DFT results

r2SCAN run on W3MoO12 in Amm2 finished: unit-cell edge length a = 5.311 Å, lattice parameter b = 10.62 Å, c = 7.964 Å, mass density = 6.206 g cm⁻³, average nearest-neighbor distance = 1.820 Å, minimum first-shell coordination distance d_min of O = 1.720 Å
PBE run on Sr2Cu3InO7 in Pmmm, at 2 GPa finished: unit-cell edge length a = 3.648 Å, lattice parameter b = 3.875 Å, c = 11.46 Å, mass density = 6.078 g cm⁻³, average nearest-neighbor distance = 2.045 Å, minimum first-shell coordination distance d_min of In = 2.319 Å
PBEsol run on WMo4As4P in Cm finished: unit-cell edge length a = 14.39 Å, lattice parameter b = 3.292 Å, c = 6.601 Å, mass density = 9.604 g cm⁻³, average nearest-neighbor distance = 2.488 Å, lattice angle β of the conventional cell = 96.59 °
PBE run on CdZn3S4 in P3m1 finished: unit-cell edge length a = 3.925 Å, c = 12.96 Å, mass density = 4.194 g cm⁻³, average nearest-neighbor distance = 2.379 Å
PBE run on Er4RhNi6P6 in Im-3m finished: unit-cell edge length a = 7.898 Å
PBE+D3(BJ) run on SnSeTe in P63mc finished: unit-cell edge length a = 3.975 Å, c = 11.92 Å, mass density = 6.621 g cm⁻³, average nearest-neighbor distance = 2.922 Å, minimum first-shell coordination distance d_min of Se = 2.877 Å, distance from selenium to the furthest atom in its first coordination sphere = 3.233 Å
PBEsol run on MgZnO2 in Pmmn, +1% biaxial strain in the (010) plane finished: unit-cell edge length a = 3.038 Å, lattice parameter b = 4.203 Å, c = 6.047 Å, mass density = 5.234 g cm⁻³, average nearest-neighbor distance = 2.102 Å, minimum first-shell coordination distance d_min of Zn = 2.102 Å
PBE run on Mo3Co3B in Fd-3m finished: unit-cell edge length a = 11.12 Å
rev-vdW-DF2 run on Ga3AlN3Sb in P3m1, (0001) in-plane biaxial strain of +3% finished: unit-cell edge length a = 3.262 Å, c = 13.84 Å, mass density = 5.208 g cm⁻³, average nearest-neighbor distance = 2.059 Å, minimum first-shell coordination distance d_min of Al = 1.901 Å, distance from aluminum to the furthest atom in its first coordination sphere = 1.959 Å
PBE run on hexagonal H4NF finished: unit-cell edge length a = 4.445 Å, c = 7.214 Å, mass density = 0.997 g cm⁻³, average nearest-neighbor distance = 1.153 Å; vs lab value: a = 4.439, c = 7.163 Å (wurtzite, X-ray diffraction), density = 1.009 g/cm³ (hexagonal)
r2SCAN run on Zr4Hf3N7 in C2/m, +1% biaxial strain in the (001) plane finished: unit-cell edge length a = 14.19 Å, lattice parameter b = 3.249 Å, c = 7.865 Å, mass density = 9.891 g cm⁻³, average nearest-neighbor distance = 2.257 Å, minimum first-shell coordination distance d_min of Hf = 2.217 Å
PBEsol run on Rh (rhodium), at a pressure of 10 GPa finished: unit-cell edge length a = 3.740 Å, mass density = 13.06 g cm⁻³, average nearest-neighbor distance = 2.645 Å, minimum first-shell coordination distance d_min of Rh = 2.645 Å, distance from rhodium to the furthest atom in its first coordination sphere = 2.645 Å, ΔV/V = -3.070 %; vs lab value: Rh (Fm-3m) at ambient pressure: a = 3.803 Å (296 K, X-ray diffraction); Rh (cubic, Fm-3m) at ambient pressure: density = 12.5 g/cm³
rev-vdW-DF2 run on Ga2PCl in P-6m2 finished: unit-cell edge length a = 3.855 Å, c = 17.71 Å, mass density = 3.000 g cm⁻³, average nearest-neighbor distance = 2.475 Å
PBEsol run on PbZr3O4F6 in Fm-3m, at a pressure of 12 GPa finished: unit-cell edge length a = 10.68 Å, mass density = 7.184 g cm⁻³, average nearest-neighbor distance = 2.139 Å
PBEsol run on orthorhombic Ni4B3, (010) in-plane biaxial strain of +1.6% finished: unit-cell edge length a = 12.00 Å, lattice parameter b = 2.925 Å, c = 6.596 Å, mass density = 7.667 g cm⁻³, average nearest-neighbor distance = 1.991 Å, minimum first-shell coordination distance d_min of B = 1.776 Å; vs lab value: Ni4B3 (Pnma): a = 11.954, b = 2.982, c = 6.568 Å (diffraction, on the paper's own axes); unstrained Ni4B3 (o-Ni4B3, orthorhombic, Pnma): density = 7.55 g/cm³
PBE run on TaCr5N6 in P-6m2, (0001) in-plane biaxial strain of +1.5% finished: unit-cell edge length a = 2.787 Å, c = 15.76 Å, mass density = 8.224 g cm⁻³, average nearest-neighbor distance = 2.065 Å, minimum first-shell coordination distance d_min of Ta = 2.187 Å, distance from tantalum to the furthest atom in its first coordination sphere = 2.187 Å
PBEsol run on PdNiSi2 in Pmc2_1, (100) in-plane biaxial strain of +3% finished: unit-cell edge length a = 3.196 Å, lattice parameter b = 6.022 Å, c = 5.510 Å, mass density = 6.930 g cm⁻³, average nearest-neighbor distance = 2.341 Å, minimum first-shell coordination distance d_min of Ni = 2.310 Å
PBEsol run on wurtzite AlSb in P63mc, -1.5% biaxial strain in the (0001) plane finished: unit-cell edge length a = 4.284 Å, c = 7.213 Å, mass density = 4.308 g cm⁻³, average nearest-neighbor distance = 2.644 Å, minimum first-shell coordination distance d_min of Al = 2.644 Å, distance from aluminum to the furthest atom in its first coordination sphere = 2.672 Å; vs lab value: unstrained AlSb (sphalerite, F-43m): density = 4.218 g/cm³
r2SCAN run on CaZn2 in P6/mmm, +1% biaxial strain in the (0001) plane finished: unit-cell edge length a = 4.482 Å, c = 3.705 Å, mass density = 4.400 g cm⁻³, average nearest-neighbor distance = 2.786 Å, minimum first-shell coordination distance d_min of Zn = 2.588 Å, distance from zinc to the furthest atom in its first coordination sphere = 2.588 Å
PBEsol run on InGaN2 in Pmc2_1, uniaxially strained by -0.75% along [010] finished: unit-cell edge length a = 3.348 Å, lattice parameter b = 5.800 Å, c = 5.460 Å, mass density = 6.659 g cm⁻³, average nearest-neighbor distance = 1.996 Å, minimum first-shell coordination distance d_min of N = 1.937 Å
PBE run on TiTaCr2N4 in P2/m, at 2.5 GPa finished: unit-cell edge length a = 5.268 Å, lattice parameter b = 3.044 Å, c = 5.011 Å, mass density = 8.573 g cm⁻³, average nearest-neighbor distance = 2.093 Å, average distance from the Cr site to its 6 nearest neighbors = 2.084 Å
PBE+D3(BJ) run on Nb3MoS8 in Cm, (100) in-plane biaxial strain of +2.4% finished: unit-cell edge length a = 11.78 Å, lattice parameter b = 3.343 Å, c = 11.59 Å, mass density = 4.654 g cm⁻³, average nearest-neighbor distance = 2.451 Å, minimum first-shell coordination distance d_min of Nb = 2.429 Å
PBE run on Cu3Sn in Pmmn, at a pressure of 6 GPa finished: unit-cell edge length a = 4.295 Å, lattice parameter b = 5.409 Å, c = 4.795 Å, mass density = 9.222 g cm⁻³, average nearest-neighbor distance = 2.611 Å, minimum first-shell coordination distance d_min of Sn = 2.699 Å; vs lab value: Cu3Sn (Pmmn): a = 4.32, b = 5.49, c = 4.74 Å (diffraction, on the paper's own axes); Cu3Sn (orthorhombic Cu3Ti type, Pmmn) at ambient pressure: density = 8.9 g/cm³
r2SCAN run on orthorhombic silver sulfate in Fddd, (100) in-plane biaxial strain of -2% finished: unit-cell edge length a = 5.748 Å, lattice parameter b = 10.75 Å, c = 12.27 Å, mass density = 5.463 g cm⁻³, average nearest-neighbor distance = 1.719 Å, minimum first-shell coordination distance d_min of S = 1.483 Å; vs lab value: Ag2SO4 (oF56, Fddd): a = 5.82 Å (on the paper's own axes); unstrained Ag2SO4 (orthorhombic, Fddd): density = 5.45 g/cm³ (302.4 K)